Calculated properties

GW (G0W0@PBE) predicts that ordered GeS0.5Se0.5 [#11] has a theoretical band-gap energy of 1.23 eV. As measured, GeS0.5Se0.5 (alloy, Pnma) has a band gap of 1.38 eV (polarised absorption and photoreflectance).
r2SCAN gives As3 In6 N1 P2 [#156] a volume per atom of 25.3 Å³/atom.
rVV10 gives Ga2 N1 P1 [#187] a ρ of 3.675 g/cm^3, an average nearest-neighbor distance of 2.112 angstrom, a lattice constant a of 3.658 angstrom, a c of 7.191 angstrom and a Ga-site bond length averaged over the 3 nearest neighbours of 2.112 angstrom.
PBEsol gives ordered NiGe0.25Si0.75 [#4] a volume per atom of 12.1 Å³/atom.
PBEsol predicts that ordered Si0.5Ge0.5 [#9] ((010)-plane biaxial strain: -3%, cell clamped out of plane) (remark: doubtful: the gap is so narrow that the bands may be crossed or inverted) has a theoretical direct gap Eg,dir of 0.052 eV.
r2SCAN predicts that ordered Ga0.5Al0.5As [#8] (ε_biax = +1% in the (001) plane) has a volume per atom of 23.1 Å³/atom.
MACE-MPA-0 (machine-learned potential) predicts that Ru1 Si2 [#225] (remark: without LO-TO splitting) has an ω_max(Γ) of 265 cm-1.
rev-vdW-DF2 predicts that ordered WSe0.5Te1.5 [#6] (uniaxially strained by +1.5% along [010]) has a volume per atom of 25.0 Å³/atom.
PBEsol gives Hf1 O4 W1 [#47] a ρ of 9.987 g/cm^3, an average nearest-neighbor distance of 2.022 angstrom, a lattice constant a of 3.027 angstrom, a cell length b of 6.836 angstrom, a c of 6.851 angstrom and a W-site bond length averaged over the 6 nearest neighbours of 2.041 angstrom.
PBEsol predicts that Ta3TiSi8 [C222] (-2.4% uniaxial strain along [010]) has a volume per atom of 14.1 Å³/atom.
HSE06@PBE gives K1 Li1 O6 Ta2 [#146] (uniaxially strained by +2% along [0001]) a theoretical direct gap Eg,dir of 4.667 eV.
MACE-MPA-0 (machine-learned potential) gives Cu1 O1 Sc1 Te1 [#25] (remark: doubtful: it relaxed to a cell whose proportions differ from the given one's by over 8%) a G_VRH of 34.82 GPa, a Hill Young's modulus EH of 90.85 GPa, a Hill-averaged Poisson ratio of 0.304, an isotropic aggregate VP of 4.703 km s⁻¹, a transverse elastic wave velocity in the polycrystal of 2.494 km s⁻¹ and a Debye temperature from elastic constants of 312.7 K.
r2SCAN gives Hf1 Pt2 S8 Ti1 [#12] a ΔEf of -0.97 eV atom⁻¹.
GW (G0W0@PBE) predicts that Pb1 S1 Se1 Sn1 [#160] (remark: doubtful: the step to a band edge, which was taken from another method's bands, may not hold here) has a theoretical band-gap energy of 0.00 eV.
PBEsol gives β-tin Si [#141] (uniaxially strained by -2.4% along [110]) a lowest Γ-point phonon frequency excluding acoustic modes (imaginary reported as negative) of 133.7 cm-1.
LAK predicts that ordered W0.5Mo0.5 [#65] (ε_biax = -1.2% in the (001) plane) has a volume per atom of 16.0 Å³/atom.